DFT results

GdWRu2 (space group Fm-3m)
functional: r2SCAN
V/N: 17 Å³/atom

BaSbO2Cl (space group Cmcm)
functional: PBE
net magnetic moment μ: 0.0 μB/atom

LiZr2Tc (space group P4/mmm)
functional: r2SCAN
V/N: 19 Å³/atom

NaFeO2 (space group I-4m2)
functional: r2SCAN+U
net magnetic moment μ: 0.0 μB/atom
experimental value: NaFeO2 (R-3m): saturation moment per atom 1.25 μB (in a saturating field, pulsed-field magnetization to 25 T)

CrMnB (space group Ima2)
functional: PBE
V/N: 9 Å³/atom

Sr3Zr2O7 (space group I4/mmm)
functional: r2SCAN
net magnetic moment μ: 0.0 μB/atom

Sr5La2Mn2O10 (space group Pm)
functional: r2SCAN+U
density: 5.28 g/cm3
energy relative to competing phases: 97 meV atom⁻¹

K2SO4 (space group P63mc)
functional: DD-RSH-CAM
calculated electronic band gap: 9.9 eV

NiBrCl2 (space group P2/m)
functional: r2SCAN+rVV10
calculated electronic band gap: 0.5 eV

Sr2AsF (space group R-3m)
functional: r2SCAN
V/N: 26 Å³/atom

LiAgFeF6 (space group Pc)
functional: r2SCAN
density: 4.31 g/cm3
energy relative to competing phases: 24 meV atom⁻¹
cohesive energy (E_coh): 3.89 eV per atom

BaAuGa3 (space group I4mm)
functional: r2SCAN
V/N: 23 Å³/atom

Ra11Sb4Se5 (space group C2/m)
functional: r2SCAN
calculated electronic band gap: 0.5 eV

Tl2AgTaS4 (space group Fddd)
functional: r2SCAN+rVV10
V/N: 27 Å³/atom
experimental value: Tl2AgTaS4 (P21/c): volume 25.83 Å³/atom (diffraction)

Sr2MgP2 (space group Pnma)
functional: r2SCAN+rVV10
density: 3.23 g/cm3
energy relative to competing phases: 14 meV atom⁻¹
cohesive energy (E_coh): 3.78 eV per atom

Cd2P2Se6 (space group R-3)
functional: r2SCAN+rVV10
enthalpy of formation: -0.4 eV per atom